{"formula": "AgIn", "sg": "P-6m2", "xc": "DFT (PBEsol)", "V/N [Å³/atom]": 20}
{"formula": "stannite CFTS", "case": "+1.5% uniaxial strain along [110]", "xc": "DFT (PBE)", "V/N [Å³/atom]": 20, "lab value": "unstrained Cu2FeSnS4 (I-42m): volume 19.91 Å³/atom (diffraction)"}
{"formula": "MgZnO2", "sg": "P3m1", "case": "+1% biaxial strain in the (0001) plane", "xc": "PET-OMat-S+D3(BJ) (machine-learned potential)", "V/N [Å³/atom]": 12}
{"formula": "AlB3P4", "sg": "#44", "xc": "rev-vdW-DF2", "V/N [Å³/atom]": 16}
{"formula": "SiGeN2O", "sg": "#4", "case": "+1% biaxial strain in the (100) plane", "xc": "DFT (PBEsol)", "V/N [Å³/atom]": 13}
{"formula": "Si6O", "sg": "#163", "xc": "DFT (PBEsol)", "V/N [Å³/atom]": 13}
{"formula": "CuNi", "sg": "#59", "xc": "DFT (PBEsol)", "V/N [Å³/atom]": 11}
{"formula": "SnPbO2Se", "sg": "#107", "xc": "SevenNet-l3i5 (machine-learned potential)", "remark": "doubtful: it relaxed to a cell whose proportions differ from the given one's by over 8%", "V/N [Å³/atom]": 19}